| Formula | Symmetry | Method | Result | experiment |
|---|---|---|---|---|
| La5Rh2 intermetallic | C2/c | r2SCAN | cell volume per atom 30.5 Å3/atom | - |
| InVF3 (indium vanadium fluoride) | C2/m | r2SCAN+U+rVV10 | electric field gradient (EFG) V_zz at indium nuclei -13.4 ×10²¹ V/m²; quadrupole asymmetry parameter for indium 0.05; absolute value of the nuclear quadrupole coupling constant of indium 250 MHz; highest nuclear quadrupole resonance frequency of indium 41.6 MHz; electric field gradient (EFG) V_zz at vanadium nuclei -2.36 ×10²¹ V/m²; quadrupole asymmetry parameter for vanadium 0.02 | - |
| Na3FePd2O6 (sodium iron palladium oxide) | P-1 | r2SCAN+U | magnetic moment per atom 0.00 μ_B/atom | - |
| C11H12F3NO2 | P2_1 | r2SCAN+rVV10 | n-type DOS effective mass 8.5 m₀; effective density of states for electrons at T = 300 K 6.2e+20 cm^-3; splitting between the lowest and second-lowest conduction bands 0.00 eV; effective mass of holes 3.2 m₀; density of states effective mass of holes 6.7 m₀; N_v at 300 K 4.4e+20 cm^-3 | - |
| CaLa2Cu | P4/mmm | r2SCAN | imaginary part of the interband dielectric function at 0.5 eV 64; imaginary part of the interband dielectric function at 0.75 eV 43; imaginary part of the interband dielectric function at 1 eV 30; imaginary part of the interband dielectric function at 1.25 eV 25; imaginary part of the interband dielectric function at 1.5 eV 20; imaginary part of the interband dielectric function at 2 eV 14 | - |
| Fr2NiMnF6 (francium nickel manganese fluoride) | R3m | r2SCAN+U | magnetic moment per atom 0.20 μ_B/atom | - |
| orthorhombic SrF2 | - | r2SCAN | hydrostatic pressure coefficient of the energy gap 96.1 meV/GPa; theoretical bandgap volume deformation potential α_V -7.05 eV; theoretical change in the smallest direct energy gap per unit volumetric strain -7.05 eV; bulk modulus 73.4 GPa | bulk modulus 74 GPa (powder, diamond-anvil X-ray diffraction) |
| Sr2GaPaO6 | P21/c | r2SCAN | energy above the ground-state hull 35 meV atom⁻¹; cohesive energy E_c 6.17 eV atom⁻¹; density 6.90 g/cc; E_form (SOC) -3.192 eV atom⁻¹ | - |
| HgSnI2 (mercury tin iodide) | R3m | r2SCAN+rVV10 | ΔH_f -0.30 eV atom⁻¹ | - |
| K5In3F14 (potassium indium fluoride) | P4/mnc | r2SCAN with spin–orbit coupling | spin-orbit-induced spin splitting in the valence band 0.00 meV; valence-band spin-splitting strength α_v 0.00 eV Å; spin splitting of the conduction band 0.00 meV; spin-splitting parameter α of the conduction band 0.00 eV Å | - |
| AgCuNiF6 (silver copper nickel fluoride) | P-31c | r2SCAN+U shifted to the HSE06 gap | static refractive index n(0) 2.64; ε_∞ 6.97; refractive index at a wavelength of 589 nm 0.00; long-wavelength refractive-index anisotropy 0.116; birefringence at 589 nm 0.000; direct absorption onset at α = 1 μm⁻¹ 1.19 eV | - |
| BaTiSeS2 | C222_1 | HSE06 | theoretical electronic band gap 0.48 eV | - |